Computed values

optB88-vdW run on orthorhombic CsLu2F7 [Cmmm] finished: electron effective mass = 0.67 m_e
DFT (r2SCAN) run on zinc-blende AlAs [F-43m], -1.5% uniaxial strain along [110] (remark: without LO-TO splitting) finished: highest zone-center phonon = 362 cm-1 [experiment: unstrained AlAs (zinc blende, F-43m): highest zone-centre phonon 363 cm⁻¹ (Raman)]
DFT (r2SCAN) run on tetragonal MgGeN2 [I-42d], at 3 GPa finished: lattice constant a = 4.654 Å, lattice constant c = 8.507 Å, density = 4.504 g/cm³, mean distance to the nearest neighbour = 1.913 Å, shortest distance from Ge to its first shell of neighbours = 1.862 Å, longest distance from Ge to its first shell of neighbours = 1.862 Å [experiment: MgGeN2 (Pna21) at ambient pressure: density 4.41 g/cm³ (X-ray density, X-ray powder diffraction)]
DFT (r2SCAN) run on scheelite-type YAsO4 finished: electron effective mass = 0.49 m_e
PET-OMAD-S (machine-learned potential) run on tetragonal Ta2NbRu [P4/mmm], -0.75% biaxial strain in the (100) plane finished: volume = 16.3 Å³/atom
HSEsol run on trigonal SrMgAu2Si2 [P-3m1] finished: lowest optical phonon at the zone centre (negative if imaginary) = 61.61 cm⁻¹
DFT (LDA) run on hexagonal Ti2NbC2Si [P-6m2] finished: density of states within about 0.4 eV of the Fermi level = 0.369 states/eV per atom
r2SCAN+D3(BJ) run on orthorhombic ordered KNa0.5Li0.5S0.5Se0.5 [Pmm2] (remark: without LO-TO splitting) finished: highest zone-center phonon = 311 cm-1
DFT (r2SCAN) run on rhombohedral LaCoH6 [R-3m], -0.5% biaxial strain in the (0001) plane finished: computed band gap = 2.13 eV
hybrid DFT (HSE06) run on cubic SrLaAuGa [F-43m] finished: volume = 27.9 Å³/atom
PBEsol+DMFT run on hexagonal NbB2 finished: largest lasting moment of a d shell in the paramagnet = 0.000 μB, largest instantaneous moment of a d shell = 1.678 μB, mass enhancement of the quasiparticles = 1.064
PET-MAD-S 1.6 (machine-learned potential) run on monoclinic BaCa2Sr3F6 [C2/m] finished: transverse speed of sound in a polycrystal = 2.580 km/s, elastic Debye temperature = 297.1 K
MACE-MPA-0 (machine-learned potential) run on tetragonal Cu2MnSbS4 [I-42m] finished: formation energy = -0.31 eV/atom
PBEsol+D3(BJ) run on hexagonal Ba3BPO3 [P63/mmc] finished: formation energy = -2.51 eV/atom
HSE06+D3(BJ) run on triclinic NS2O [P-1] finished: lowest optical phonon at the zone centre (negative if imaginary) = 39.94 cm⁻¹
DFT (r2SCAN) run on trigonal La2Ag2SiAl [P3m1] finished: volume = 24.7 Å³/atom